| crystal | space group | case | functional | result | experiment |
|---|---|---|---|---|---|
| GeSiO4 | Cmmm | - | B1WC | calculated largest energy gap near the Fermi level 4.983 eV; calculated ε(lowest unoccupied) − ε(highest occupied) 4.983 eV | - |
| ordered PbS0.5Te0.5 | P-1, No. 2 | neutral S vacancy defect, 32-atom cell | DFT-HSE06 | calculated largest energy gap near the Fermi level 0.617 eV; calculated ε(lowest unoccupied) − ε(highest occupied) 0.522 eV | - |
| LuTaO4 | C2/m | N substituting for O (next to 1 Lu and 2 Ta), 1 in 24 | DFT-HSE06 | calculated largest energy gap near the Fermi level 2.363 eV; calculated ε(lowest unoccupied) − ε(highest occupied) 2.363 eV; total spin moment m_s of the cell 1 μ_B; largest atomic spin magnetic moment 0.663 μ_B | - |
| CdSiP2 | I-42d | Sb substituting for Si, 1 in 8 | DFT-HSE06 | calculated largest energy gap near the Fermi level 1.519 eV; calculated ε(lowest unoccupied) − ε(highest occupied) 0.000 eV | undoped CdSiP2 (chalcopyrite, I-42d): band gap 2.15 eV |
| MgZn6O7 | R3 | neutral H interstitial, 28-atom cell | DFT (LDA) | calculated largest energy gap near the Fermi level 0.873 eV; calculated ε(lowest unoccupied) − ε(highest occupied) 0.000 eV | - |
| silver zinc tin sulfide | I-42m, No. 121 | substitutional Cu on the Ag site, 1 in 8 | DFT-HSE06 | calculated largest energy gap near the Fermi level 1.296 eV; calculated ε(lowest unoccupied) − ε(highest occupied) 1.296 eV | - |
| ZrPbO4 | C2/c, No. 15 | - | DFT-HSE06 | calculated largest energy gap near the Fermi level 2.993 eV; calculated ε(lowest unoccupied) − ε(highest occupied) 2.993 eV | - |
| RbICl | P-1, No. 2 | substitutional Na on the Rb site, 1 in 10 | BEEF-vdW | calculated largest energy gap near the Fermi level 2.002 eV; calculated ε(lowest unoccupied) − ε(highest occupied) 2.002 eV | - |